When trigonal Bi2O6Sr (#162) (uniaxial strain ∥ [11-20]: +2%) is calculated with DFT-r2SCAN, the volume is 16.2 Å³ per atom. In the lab, unstrained Bi2O6Sr (P-31m) shows a volume of 15.77 Å³/atom (diffraction).

We ran PBEsol+DMFT on CoNi2Sn (P4/mmm) and found that its calculated band gap is 0.00 eV.

We ran DFT-r2SCAN on triclinic Mg2O7V2 (uniaxial strain ∥ [010]: -1%) and found that its volume is 12.0 Å³ per atom. Experiment gives unstrained Mg2O7V2 (P-1) a volume of 12.13 Å³/atom (diffraction).

When orthorhombic RhTa (#51) is calculated with DFT-r2SCAN, the density is 14.99 g/cm³, the mean distance to the nearest neighbour is 2.743 Å, the lattice constant a is 4.599 Å, the lattice constant b is 2.818 Å, the lattice constant c is 4.851 Å and the mean distance from the Ta site to its 12 nearest neighbours is 2.825 Å.

We ran DFT-r2SCAN on Hg3ZnTe4 (Fmm2) and found that its volume is 33.7 Å³ per atom.

When tetragonal Co4Fe4NiRe (#99) is calculated with DFT-r2SCAN (remark: doubtful: it includes the strain energy of another functional's geometry), the formation energy is -0.08 eV per atom.

We ran DFT-r2SCAN on rhombohedral Al2Co5Zr (#166) (at the lattice parameters of VCo5Al2) (remark: doubtful) and found that its calculated band gap is 0.00 eV.

We ran DFT-r2SCAN on tetragonal CuRuTi2 (#123) and found that its formation energy is -0.44 eV per atom.

When BaAuSn (Pmmm) is calculated with DFT-PBEsol, the density of states within about 0.2 eV of the Fermi level is 0.656 states/eV per atom, the shear modulus (Hill average) is 19.40 GPa, the Young's modulus (Hill average) is 50.86 GPa, the energy relative to the P-6m2 structure is 45.33 meV/atom, the Poisson's ratio (Hill average) is 0.311 and the longitudinal speed of sound in a polycrystal is 2.932 km/s.

We ran optB88-vdW on hexagonal AlNiPdZr (#187) and found that its calculated band gap is 0.00 eV.

When hexagonal AuNi3Sn2 (#191) is calculated with DFT-PBEsol, the volume is 16.4 Å³ per atom.

We ran BEEF-vdW on rhombohedral Hf3Se8Ti (#166) (at the lattice parameters of Hf3TiS8) and found that its density of states within about 0.4 eV of the Fermi level is 0.199 states/eV per atom.